[PBE] SrTa2O6 (strontium metatantalate) [P4/mmm, no. 123]: calculated least direct gap = 2.78 eV; vs experiment: SrTa2O6 (orthorhombic, Pnma): band gap = 4.4 eV
[r2SCAN+U+rVV10] F12MnSb2 [P-1, no. 2]: bipolar splitting = 0.00 eV
[r2SCAN] GaGd2Ni2 [Immm, no. 71]: net magnetic moment = 2.97 μB/atom
[r2SCAN+rVV10] CoAs [Pnma]: volume = 13.1 Å³/atom; vs experiment: volume = 13.52 Å³/atom (diffraction)
[r2SCAN+rVV10] IO4PSn2 [Ama2, no. 40]: volume = 20.3 Å³/atom
[r2SCAN] Li3AlF6 (lithium hexafluoroaluminate) [R-3, no. 148]: density = 2.84 g/cm³, cohesive energy = 4.81 eV/atom
[r2SCAN+U] Al2Fe3O12Si3 [Cc, no. 9]: formation energy = -2.71 eV/atom; vs experiment: Al2Fe3O12Si3 (almandine, Ia-3d): formation enthalpy = -5265.5 kJ/mol (298.15 K)
[r2SCAN+rVV10] Ba2PbZn [Fm-3m, no. 225]: formation energy = -0.51 eV/atom